DFT results

anti-Ruddlesden-Popper Ca4Sb2O (I4/mmm)
functional: PBE+D4
atomic volume: 25.5 Å^3/atom
measured: volume = 25.53 Å³/atom (diffraction)

LiAgS (F-43m)
functional: DFT (PBEsol)
directionally averaged hole effective mass (harmonic mean): 0.255 m_0
arithmetic mean of the Voigt and Reuss shear moduli: 22.76 GPa
E_VRH: 60.78 GPa
elastic modulus C11: 89.60 GPa
elastic modulus C12: 47.44 GPa

ZrSnS4 (P3m1), [1-100], [0001] shear strain component = +4.5%
functional: DFT-LDA
strain energy: 0.921 meV per atom
σ_shear: 0.202 GPa

HfTiSn3S5Se5 (P3m1)
functional: PBE+D3(BJ)
atomic volume: 22.9 Å^3/atom

Ge3Si3N8 (P-6), -3% biaxial strain in the (0001) plane
functional: DFT (PBEsol)
atomic volume: 10.8 Å^3/atom

ordered Sn0.125Ge0.125Si0.75 (Amm2), [010] axis strained by +1.6%, remaining dimensions unchanged
functional: DFT (PBE)
strain energy: 2.665 meV per atom
uniaxial stress σ (positive in tension): 2.335 GPa

SrAl2HfO6 (P4/mmm)
functional: revTPSS
electron effective mass: 0.54 m_0

YFe4Al8 (I4/mmm), ε_biax = +1.6% in the (001) plane
functional: PET-OMat-S (machine-learned potential)
atomic volume: 15.0 Å^3/atom

Fe2PdNi (P3m1)
functional: PET-OMat-S (machine-learned potential)
ΔH_f: 0.06 eV atom⁻¹

Pt4Co2Ge3 (Amm2)
functional: MACE-MPA-0 (machine-learned potential)
atomic volume: 14.4 Å^3/atom

LaYO3 (P3m1)
functional: RPBE
atomic volume: 15.7 Å^3/atom

ordered EuHf0.5Ti0.5O3 (Fm-3m)
functional: PBE+U
largest atomic spin magnetic moment: 6.720 μB

MgZnO2 (R-3m), -4.5% biaxial strain in the (0001) plane, other dimensions held
functional: r2SCAN meta-GGA
average electronic part of the relative permittivity: 3.592

SbBN2 (Amm2)
functional: r2SCAN meta-GGA
remark: doubtful: it includes the strain energy of another functional's geometry
ΔH_f: 0.32 eV atom⁻¹

LiGaHf2O6 (Pmm2)
functional: DFT (PBEsol)
ΔH_f: -2.57 eV atom⁻¹

KNi2In9 (P6/mmm), ε_biax = -1% in the (11-20) plane
functional: DFT (PBE)
electronic density of states near the Fermi level (within about 0.4 eV): 0.344 states/eV per atom